First-principles data

## elpasolite Cs2LiYCl6 (Fm-3m)
HSE06@PBE results
theoretical energy band gap: 6.5 eV
experiment: band gap 7.5 eV (estimate from optical spectroscopy)

## trigonal selenium (P3_121, trigonal), -2.4% biaxial strain in the (0001) plane, other dimensions held
HSE06@PBE results
theoretical energy band gap: 0.9 eV
experiment: unstrained Se (P3121): band gap 1.75 eV (300 K)

## hexagonal N5 Nb3 Ti2 (P-6m2, hexagonal), +1.6% biaxial strain in the (0001) plane, other dimensions held
DFT (LDA) results
theoretical energy band gap: 0.0 eV

## rhombohedral Mn3 N1 Sn1 (R-3m, rhombohedral), +1.5% biaxial strain in the (0001) plane
DFT-PBE results
theoretical energy band gap: 0.0 eV

## monoclinic ordered CuGa0.5Al0.5O2 (P2/m, monoclinic)
DFT-HSE06 results
theoretical energy band gap: 2.8 eV
experiment: CuGa0.5Al0.5O2 (alloy, R-3m): band gap 2.84 eV (optical absorption)

## monoclinic ordered NiGe0.25Si0.75 (P2_1/m, monoclinic), on the lattice of Pt4GeSi3
TPSS results
theoretical energy band gap: 0.0 eV

## rhombohedral Ga2 Se2 Te1 (R-3m, rhombohedral), on the lattice of Sb2Se2Te
HSE03 results
theoretical energy band gap: 0.0 eV

## WMoSe4 (P-6m2)
DFT (LDA) results
theoretical energy band gap: 0.7 eV
experiment: Mo0.5W0.5Se2 (monolayer, P63/mmc): optical gap 1.65 eV (monolayer, 12 K, photoluminescence)

## inverse spinel magnesium gallate (Imma, orthorhombic)
DFT-PBEsol results
theoretical energy band gap: 2.7 eV

## tetragonal Na1 O2 S1 Ta1 (P4/mmm, tetragonal)
GW (G0W0 from PBE) results
theoretical energy band gap: 2.3 eV

## rhombohedral N4 Nb1 Ti2 V1 (R3m, rhombohedral)
BLYP results
theoretical energy band gap: 0.0 eV

## orthorhombic C2 Nb1 W1 (Pmm2, orthorhombic)
LAK results
theoretical energy band gap: 0.0 eV

## Bi1 Sb1 Te3, two-dimensional (2D) nanosheet
WC results
theoretical energy band gap: 0.7 eV

## TaMo3Se8 (Imm2), +1% biaxial strain in the (010) plane
DFT-PBE results
theoretical energy band gap: 0.0 eV

## Fe2NiB3 (Cmcm)
DFT-PBE results
theoretical energy band gap: 0.0 eV

## HgBr (I4/mmm), -1.6% uniaxial strain along [100]
DFT (LDA) results
theoretical energy band gap: 1.7 eV